First-principles data

Calculations on MgCd7SSe7 (P3m1) ((0001)-plane biaxial strain: -1%) with HSE06 yield a theoretical minimum direct band gap of 1.662 eV, a strain-induced change in total energy of 1.530 meV per atom and a ⟨σ_∥⟩ (tension positive) of -0.876 GPa.
Calculations on RbCdBiI6 (P312) (at 4.5 GPa) with DD-PBE0 yield a theoretical minimum direct band gap of 3.755 eV.
With TASK, we obtain for MgHgZn3Se5 (R3m) a theoretical minimum direct band gap of 1.536 eV.
With r²SCAN, we obtain for AuAlSe2O8 (C2/m) a theoretical minimum direct band gap of 2.385 eV.
Calculations on Al3BP3As (Pmm2) (+0.5% biaxial strain in the (001) plane) with ωB97X yield a theoretical minimum direct band gap of 6.112 eV.
With DD-r2SCANH, we obtain for wolframite-type MgWO4 (P2/c) a theoretical minimum direct band gap of 5.924 eV. As measured, MgWO4 (P2/c) has a band gap of 4.06 eV (wolframite, monoclinic).
Calculations on BaSnZr2O6 (Imm2) with LDA yield a theoretical minimum direct band gap of 2.959 eV.
Calculations on 1T-hafnium disulphide (P-3m1) (under 2 GPa) with HSE06+D3(BJ) yield a theoretical minimum direct band gap of 2.668 eV.
With LAK, we obtain for Mg3ZnSe4 (P4/mmm) a theoretical minimum direct band gap of 1.469 eV.
Calculations on CsCd4As3 (P4/mmm) with M08-HX yield a theoretical minimum direct band gap of 2.723 eV.
Calculations on MgZnSi2P4 (I-4) with rVV10 yield a theoretical minimum direct band gap of 1.384 eV.
Calculations on beta-NaFeO2-type zinc germanium nitride ((001) biaxial strain, ε_∥ = +2.25%, ε_⊥ = 0) with B3PW91 yield a theoretical minimum direct band gap of 3.291 eV. In experiments on unstrained ZnGeN2 (Pna21), the band gap is 3.2 eV.
With HSE06, we obtain for tetragonal lanthanum vanadate (I41/amd) (under 1.5 GPa) a theoretical minimum direct band gap of 4.627 eV.
With WC, we obtain for Mg2Hg2SSe3 (P3m1) ((10-10)-plane biaxial strain: -1%) (remark: doubtful: the gap is so narrow that the bands may be crossed or inverted) a theoretical minimum direct band gap of 0.032 eV.
Calculations on MgCd2ZnS4 (Pm) with AM05+U+SOC yield a theoretical minimum direct band gap of 1.752 eV.
With HSE06+D3, we obtain for CdAt2 (P42/nmc) a theoretical minimum direct band gap of 2.144 eV.